First-principles data

Compound; Symmetry; Case; Theory; Remark; Result; experiment
Si2CGe; P3m1; +2% biaxial strain in the (10-10) plane; PET-OMAD-S (machine-learned potential); -; "ΔE vs. the undeformed cell 8.492 meV atom⁻¹; average in-plane stress (tensile positive) 4.466 GPa"; -
MgInSe₂I; P2/m, no. 10; -; PBEsol; -; E_form -0.64 eV/atom; -
Li2CuSb; F-43m; -; PET-MAD-S 1.6 (machine-learned potential); -; volume per atom 15.6 Å³ per atom; -
PbMgSeTe; R3m; -; GW (G₀W₀@PBE); -; theoretical min. direct gap 1.489 eV; -
Zr₅WN₆ (zirconium tungsten nitride); C2/m, no. 12; -; MACE-MPA-0 (machine-learned potential); -; volume per atom 11.9 Å³ per atom; -
Y2O2Se; I4/mmm; -; PBEsol; -; theoretical min. direct gap 2.473 eV; -
trigonal Te; P3221; -; LDA; doubtful: it includes the strain energy of another functional's geometry; energy relative to the P3121 phase -0.03 meV atom⁻¹; -
PbCl2; -; sheet; LDA; -; E_vac − E_CBM 4.41 eV; -
SnO₂ (tin oxide); P6₂22, no. 180; -; PET-MAD-S 1.6 (machine-learned potential); -; volume per atom 22.5 Å³ per atom; SnO2 (P42/mnm): volume 11.91 Å³/atom (diffraction)
SnSiTe; P4/nmm, no. 129; under biaxial strain of +0.8% in the (001) plane; PBEsol; -; electronic DOS in a window of about ±0.2 eV centered on the Fermi energy 0.417 states/eV per atom; -
monoclinic NaNiO₂; -; -; PBE; -; incompressibility 108 GPa; bulk modulus 119.6 GPa (monoclinic Jahn-Teller distorted layered, 290 K, high-pressure neutron powder diffraction)
Ir; -; -; PBEsol; -; "electronic DOS in a window of about ±0.2 eV centered on the Fermi energy 0.895 states/eV per atom; average vF 8.080 10⁵ m/s; G_Hill 243.7 GPa; Young's modulus (Voigt–Reuss–Hill average) 604.5 GPa; C11 643.0 GPa; C12 260.2 GPa"; shear modulus 214 GPa, Young's modulus 538 GPa (fcc), C11 600 GPa (fcc, 298 K, adiabatic), C12 242 GPa (fcc, 298 K)
ordered Sn₁.₅Ge₁.₅N₄; R3̄m, no. 166; -; PET-OMAD-S (machine-learned potential); -; volume per atom 11.6 Å³ per atom; -
Ba2OCl2; Cmmm; -; PBE+D3(BJ); doubtful: it includes the strain energy of another functional's geometry; E_form -2.60 eV/atom; -
MgScLuGe₂ (magnesium scandium lutetium germanide); Cmmm, no. 65; -; SevenNet-l3i5 (machine-learned potential); -; E_form -0.70 eV/atom; -
Na₂KCrF₆ (sodium potassium chromium fluoride); Fm3̄m, no. 225; -; PBE+U; -; maximum atom-resolved spin moment 2.811 Bohr magnetons; -
YSc₂In₂N₅ (yttrium scandium indium nitride); R3m, no. 160; under biaxial strain of +1% in the (0001) plane; PBEsol; -; "a-axis lattice constant 3.327 Å; c lattice constant 39.19 Å; density 6.343 g/cm³; ⟨dNN⟩ 2.300 Å; minimum first-shell distance around Sc 2.259 Å; longest Sc–X distance (X = first-shell neighbor) 2.314 Å"; -
intermetallic Ti₃Hg; Pm3̄m, no. 221; -; PBEsol; -; "electronic DOS in a window of about ±0.2 eV centered on the Fermi energy 1.230 states/eV per atom; average vF 2.223 10⁵ m/s; G_Hill 54.37 GPa; Young's modulus (Voigt–Reuss–Hill average) 143.0 GPa; C11 180.7 GPa; C12 102.9 GPa"; -
Pb₆CdSe₇ (lead cadmium selenide); R3̄m, no. 166; -; PBEsol; -; "density 8.248 g/cm³; ⟨dNN⟩ 3.002 Å; a-axis lattice constant 4.269 Å; c lattice constant 73.03 Å; mean distance d_avg of the 6 nearest atoms from the Cd site 2.866 Å"; -
MoTe2; -; sheet, -0.5% biaxial strain in its plane; PBEsol; -; E_vac − E_CBM 3.71 eV; -
LaYSc₂O₆ (lanthanum yttrium scandium oxide); Pm, no. 6; -; SevenNet-l3i5 (machine-learned potential); -; volume per atom 13.9 Å³ per atom; -
TiMo₂NbSi₄ (titanium molybdenum niobium silicide); Pmm2, no. 25; -; PET-MAD-S 1.6 (machine-learned potential); without LO-TO splitting; highest-frequency Γ mode without LO–TO splitting 413 cm⁻¹; -
intermetallic CdAgZn₂; Fm3̄m, no. 225; -; MACE-MPA-0 (machine-learned potential); -; volume per atom 17.2 Å³ per atom; -
ordered Mg₀.₂₅Zn₀.₇₅S; P3m1, no. 156; -; MACE-MPA-0+D3(BJ) (machine-learned potential); without LO-TO splitting; highest-frequency Γ mode without LO–TO splitting 367 cm⁻¹; -
ordered Sn₀.₁₂₅Si₀.₃₇₅Ge₀.₅; Cc, no. 9; -; r2SCAN; -; energy difference ΔE with respect to the Cm arrangement having 42% dissimilar-atom pairs -5.331 meV atom⁻¹; -
Bi₃Te₂Se; P3m1, no. 156; under biaxial strain of +0.5% in the (0001) plane; PET-OMat-S+D3(BJ) (machine-learned potential); -; volume per atom 32.5 Å³ per atom; -
ordered Sn₀.₂₅Ge₀.₂₅Si₀.₅O₂; P1, no. 1; -; PBE; -; longest Sn–X distance (X = first-shell neighbor) 1.963 Å; -
ordered AlAs₀.₇₅Sb₀.₂₅; Cm, no. 8; +1% biaxial strain parallel to (010), zero out-of-plane strain; PBEsol; -; electron effective mass 0.09 m_0; -
Rb₂CoSi₂O₆; C222₁, no. 20; -; PBE+U; -; magnetization M 0.27 μB/atom; -
ZnGeN2; R3m; -; PBE+D3(BJ); -; minimum optical phonon frequency ω_min at the Γ point (imaginary modes negative) 118.6 cm⁻¹; -
RbYHf₂O₆ (rubidium yttrium hafnium oxide); P4/mmm, no. 123; -; r2SCAN; -; theoretical min. direct gap 3.905 eV; -
Pt₄Bi₇Sb (platinum bismuth antimonide); R3, no. 146; [11̄00]–[112̄0] shear strain: +3.6%; PBE; -; "⟨dNN⟩ 2.779 Å; minimum first-shell distance around Pt 2.710 Å; longest Pt–X distance (X = first-shell neighbor) 2.897 Å"; -